First-principles data

| Formula | Symmetry | System | Method | Remark | Result | experiment |
|---|---|---|---|---|---|---|
| monoclinic In4Ga2P3Sb3 | Cm | +1.6% biaxial strain in the (001) plane, other dimensions held | PBEsol0 | doubtful: the step to a band edge, which was taken from another method's bands, may not hold here | theoretical band gap 0.00 eV | - |
| rhombohedral TiAlO3 | R3c | - | PBE | - | density of states within about 0.4 eV of the Fermi level 0.498 states/eV per atom; spin polarisation near the Fermi level 95.00 %; largest spin moment on one atom 0.688 μB | - |
| hexagonal ordered FeS0.5Se0.5 | P-6m2 | at 6 GPa | PBEsol | - | lattice constant a 3.328 Å; lattice constant c 5.126 Å; density 7.521 g/cm³; mean distance to the nearest neighbour 2.283 Å; shortest distance from S to its first shell of neighbours 2.254 Å; longest distance from S to its first shell of neighbours 2.254 Å | - |
| orthorhombic AlNbO4 | Cmmm | +2% uniaxial strain along [001] | LDA | - | lowest optical phonon at the zone centre (negative if imaginary) -51.22 cm⁻¹; mean electronic relative permittivity 5.150; long-wavelength refractive index (mean over directions) 2.269 | - |
| Pd4Se | P-421c | +0.5% uniaxial strain along [001] | SevenNet-0 (machine-learned potential) | - | volume 16.3 Å³/atom | - |
| FeCo2 | I4/mmm | - | r2SCAN | - | net magnetic moment 2.11 μB/atom | - |
| orthorhombic Ca2BiNbO6 | Amm2 | - | r2SCAN | - | theoretical smallest direct gap 3.613 eV | - |
| trigonal ordered W0.5Mo0.5N | P-3m1 | +1.5% uniaxial strain along [0001], other dimensions held | r2SCAN | - | density of states within about 0.2 eV of the Fermi level 0.448 states/eV per atom; mean Fermi velocity 7.356 10⁵ m/s | - |
| NbReS4 | - | 2D sheet, +2.4% biaxial strain in its plane | PBE | - | ionization energy 5.57 eV | - |
| orthorhombic ordered Ti0.25Zr0.5Hf0.25Si | Pmm2 | - | PET-OMat-S (machine-learned potential) | - | volume 17.3 Å³/atom | - |
| wurtzite AlSb | P63mc | -1.5% biaxial strain in the (0001) plane | PBE0 | - | theoretical smallest direct gap 2.496 eV | unstrained AlSb (F-43m): smallest direct gap = 2.22 eV (300 K) |
| rhombohedral InCrO3 | R3c | - | PBE | - | largest spin moment on one atom 2.705 μB; hole mass (harmonic mean over directions) 3.167 m_e | InCrO3 (Pnma): ordered moment = 2.5 μB (for Cr, 1.5 K, neutron powder diffraction) |
| Hf2NbTiO8 | P-42m | - | CHGNet 0.3.0 (machine-learned potential) | without LO-TO splitting | highest zone-center phonon frequency 694 cm-1 | - |
| Mg3CdF8 | Pm-3m | - | PET-MAD-S 1.6 (machine-learned potential) | - | volume 10.7 Å³/atom | - |
| TiMoTe4 | - | 2D sheet | r²SCAN+rVV10 | - | density of states within about 0.2 eV of the Fermi level 0.602 states/eV per atom | - |
| LaCrGe3 | P63/mmc | +3% biaxial strain in the (10-10) plane | r2SCAN | - | density of states within about 0.2 eV of the Fermi level 0.439 states/eV per atom; spin polarisation near the Fermi level 40.72 %; largest spin moment on one atom 2.416 μB | unstrained LaCrGe3 (hexagonal BaNiO3-type, P63/mmc): ordered moment = 1.22 μB (for Cr, neutron diffraction) |